Computed values

Compound  Symmetry  System  Method  Remark  top zone-centre optical mode [1/cm]  expt.
tetragonal MnPdPt$_{2}$  P4mm  -  MACE-MPA-0 (machine-learned potential)  without LO-TO splitting  240  -
ordered GeS$_{0.5}$Se$_{0.5}$  -  atomically thin sheet, +2% in-plane uniaxial strain perpendicular to the shortest lattice vector  GGA-PBEsol  without LO-TO splitting  309  -
ordered GaTe$_{0.5}$Se$_{0.5}$  -  atomically thin sheet, +2% in-plane uniaxial strain perpendicular to the shortest lattice vector  SevenNet-l3i5+D3(BJ) (machine-learned potential)  without LO-TO splitting  261  -
ZrTe2  -  sheet  DFT-LDA  without LO-TO splitting  219  -
Sr2SO5  C2/m  -  MACE-MPA-0 (machine-learned potential)  without LO-TO splitting  1080  -
tetragonal ordered CsCl$_{0.5}$Br$_{0.5}$  P4/mmm  +1.2% isotropic strain within the (001) plane  PET-OMAD-S (machine-learned potential)  without LO-TO splitting  116  -
hexagonal Au$_{6}$BSi$_{2}$  P$\bar{6}$2m  -  PET-OMat-S (machine-learned potential)  without LO-TO splitting  439  -
La3LuO6  Cm  -  MACE-MPA-0 (machine-learned potential)  without LO-TO splitting  513  -
tetragonal CuInSe$_{2}$  P$\bar{4}$m2  +1% isotropic strain within the (001) plane  r²SCAN  without LO-TO splitting  204  unstrained CuInSe2 (I-42d): highest zone-centre phonon = 212 cm⁻¹ (unpolarised far-infrared reflectivity)
CuAu-I-type MnPt  -  -  PET-OMat-S (machine-learned potential)  not the ground state; without LO-TO splitting  208  -
In3GaSbP3  R3m  -1% biaxial strain in the (0001) plane  r²SCAN  without LO-TO splitting  316  -
alpha-Si3N4  P31c  -3.6% biaxial strain in the (0001) plane  GGA-PBEsol  without LO-TO splitting  1080  unstrained Si3N4 (P31c): highest zone-centre phonon = 1034 cm⁻¹ (powder, Raman spectroscopy at room temperature)
rhombohedral BaTiO3  R3m  -1.5% uniaxial strain along [0001]  r²SCAN  without LO-TO splitting  524  unstrained BaTiO3 (R3m): highest zone-centre phonon = 522 cm⁻¹ (single crystal, Raman scattering)
trigonal ordered Ge$_{0.875}$Si$_{0.125}$  P3m1  [11$\bar{2}$0] axis strained uniaxially by -1.5%  GFN1-xTB (tight binding)  without LO-TO splitting  322  -
tetragonal SnWO$_{5}$  I4mm  -  GGA-PBEsol  without LO-TO splitting  1017  -
tetragonal ZrTaNb$_{2}$N$_{4}$  P4/mmm  -  SevenNet-0 (machine-learned potential)  without LO-TO splitting  652  -
α-quartz SiO2  P3221  +1.6% biaxial strain in the (0001) plane  GGA-PBE  without LO-TO splitting  1141  unstrained SiO2 (P3221): highest zone-centre phonon = 1157 cm⁻¹ (1.5 K, infrared reflectivity fit)
hexagonal InTe  P6$_{3}$/mmc  (0001) biaxial strain, ε$_{∥}$ = -3.6%, ε$_{⊥}$ = 0  PBE+D3  without LO-TO splitting  217  -
Mg3CdO4  Pm-3m  +2% biaxial strain in the (001) plane  GGA-PBEsol  without LO-TO splitting  602  -
monoclinic Sr$_{4}$RhTaO$_{8}$  C2/m  -  SevenNet-0 (machine-learned potential)  without LO-TO splitting  746  -
tetragonal TiTaMoCo$_{9}$  P4mm  -  MACE-MPA-0 (machine-learned potential)  without LO-TO splitting  270  -
Mo3S4Se2  -  sheet, +0.5% biaxial strain in its plane  SevenNet-0 (machine-learned potential)  without LO-TO splitting  422  -
CeC  Fm-3m  -  GGA-PBEsol  without LO-TO splitting  105  -
trigonal CaMg$_{2}$Bi$_{2}$  P$\bar{3}$m1  uniaxially strained by -4.5% along [11$\bar{2}$0], zero transverse strain  GGA-PBEsol  without LO-TO splitting  241  -
zincblende BN  -  -  GGA-PBE  without LO-TO splitting  1028  highest zone-centre phonon = 1056 cm⁻¹ (zinc blende (cubic), Raman scattering)
trigonal Ni$_{3}$PtSeTe$_{3}$  P3m1  -  SevenNet-0 (machine-learned potential)  without LO-TO splitting  197  -
NbP  I41md  -  r²SCAN  without LO-TO splitting  389  highest zone-centre phonon = 391 cm⁻¹ (single crystal, Raman at room temperature)
rhombohedral Cd$_{4}$Hg$_{3}$SeTe$_{6}$  R3m  -  Stillinger-Weber (force field)  without LO-TO splitting  233  -
trigonal CdHgSTe  P3m1  -  PW91  without LO-TO splitting  249  -
hexagonal CdS  P6$_{3}$/mmc  3 GPa  GGA-PBE  without LO-TO splitting  268  CdS (F-43m): highest zone-centre phonon = 246 cm⁻¹ (film, 4.1 nm, 100 K, in situ resonant Raman)
PbGeCTe  R3m  on the lattice of PbSiCTe  rVV10  without LO-TO splitting  651  -
rock-salt TiC  Fm-3m  +1% biaxial strain in the (111) plane  GFN1-xTB (tight binding)  without LO-TO splitting  367  -